Computed values

HgZnSSe (space group P3m1) by PBEsol (remark: without LO-TO splitting) → highest-frequency Γ mode without LO–TO splitting 293 cm-1
BaSrZrTiO₆ (space group F4̄3m), +1% (001) biaxial strain by rigid-ion Morse (force field) → ΔE vs. the undeformed cell 2.358 meV atom⁻¹, avg. in-plane stress (+ = tension) 2.751 GPa
Hf2S3Se, sheet by PBE → lattice constant a 3.681 Å, lattice parameter b 6.373 Å, average distance from each atom to its closest neighbor 2.575 Å, thickness t measured between outermost atomic centres 3.066 Å
TaSb₂VO₁₀ (space group Amm2) by PBEsol → calculated density 4.739 g cm⁻³, average distance from each atom to its closest neighbor 1.840 Å, lattice constant a 6.936 Å, lattice parameter b 6.894 Å, lattice parameter c 9.314 Å, average Sb-site bond length (5 nearest neighbors) 1.935 Å
Co2Ni2CuPd (space group P3m1), +1% uniaxial strain along [0001] by PBE → average strain perpendicular to the loading direction -0.216 %
manganese bismuth (MnBi) (space group P6₃/mmc) by LDA → lattice constant a 4.134 Å, lattice parameter c 5.502 Å, calculated density 10.77 g cm⁻³, average distance from each atom to its closest neighbor 2.753 Å, shortest Mn–neighbor distance in the first coordination shell 2.751 Å, longest Mn–neighbour distance in the first coordination sphere 2.755 Å [lab value: a = 4.26, c = 6.08 Å (NiAs type); MnBi (NiAs type, P63/mmc): density 9040 kg/m³]
tungsten disulfide (WS₂), 2D sheet, +1.5% in-plane biaxial strain by SCAN → E_vac − E_VBM 5.85 eV
GeBi2Sb2Se7 (space group P3m1), +1% biaxial strain in the (0001) plane, other dimensions held by HSE06@PBE (remark: doubtful: the step to a band edge, which was taken from another method's bands, may not hold here) → calculated VBM–CBM gap 0.36 eV
Sc₂BiAlO₆ (space group P6̄m2) by PBEsol → calculated direct band gap 2.062 eV
Na₃NbO₈ (space group I4̄2m), +2% (001) biaxial strain by PW91 → me* 2.41 m₀
MoSTe (space group F4̄3m), lattice parameters set to SnSTe values by r²SCAN (remark: doubtful) → DOS near EF (about ±0.4 eV) 0.830 states/eV per atom
Fe₂NiSi (space group F4̄3m) by revTPSS → calculated VBM–CBM gap 0.00 eV
In₃GaSe₃S (space group P3m1), (0001) biaxial strain, ε∥ = +2%, ε⊥ = 0 by PBE+D3(BJ) → ΔE vs. the undeformed cell 5.519 meV atom⁻¹, avg. in-plane stress (+ = tension) 1.704 GPa
Ba₄Zr₃SnO₁₂ (space group P4/mmm), +2% (001) biaxial strain by rigid-ion Morse (force field) → ΔE vs. the undeformed cell 13.21 meV atom⁻¹, avg. in-plane stress (+ = tension) 6.894 GPa
PbHf2SiO8 (space group P3m1) by PBE → me* 0.56 m₀
Zr2Ti3N5 (space group R-3m), +0.5% biaxial strain in the (0001) plane by PET-MAD-S 1.6 (machine-learned potential) → mean atomic volume 10.6 Å³/atom
Mo₄N₃ (space group I4/mmm), pressure: 4 GPa by PBE → DOS near EF (about ±0.2 eV) 0.915 states/eV per atom
WSSe (space group R3m) by GW (G₀W₀@PBE) → calculated VBM–CBM gap 1.15 eV [lab value: WSSe (R3m): optical gap 1.84 eV (film, 1 layer, photoluminescence band centre)]
Fe₂ScIn₃S₈ (space group R3̄m), +1.5% (0001) biaxial strain by PBE → DOS near EF (about ±0.4 eV) 0.390 states/eV per atom, spin polarization P close to the Fermi level -97.98 %, maximum spin magnetic moment on a single atom 3.287 μ_B, ΔE vs. the undeformed cell 3.694 meV atom⁻¹, avg. in-plane stress (+ = tension) 1.866 GPa
GePdO₂ (space group Imma) by PBE → mean atomic volume 13.8 Å³/atom
cubic BTO, (001) biaxial strain, ε∥ = -2.4%, ε⊥ = 0 by PET-MAD-S 1.6 (machine-learned potential) → ΔE vs. the undeformed cell 19.98 meV atom⁻¹, avg. in-plane stress (+ = tension) -11.15 GPa
Na₂TaNbO₆ (space group R3̄), -3% strain applied along the [0001] axis by LDA → ΔE vs. the undeformed cell 7.038 meV atom⁻¹, uniaxial stress σ (positive in tension) -6.557 GPa
Sr₂HfPbO₆ (space group P4/mmm) by SevenNet-0 (machine-learned potential) → GH 71.62 GPa, E_VRH 181.7 GPa, C11 225.8 GPa, C12 107.2 GPa, C13 62.96 GPa, C33 257.8 GPa
SnSb₂Te₄, 2D sheet, -1% in-plane biaxial strain by PBEsol → ΔE vs. the undeformed cell 1.847 meV atom⁻¹, average in-plane stress σ2D (+ tensile, − compressive) -1.092 N/m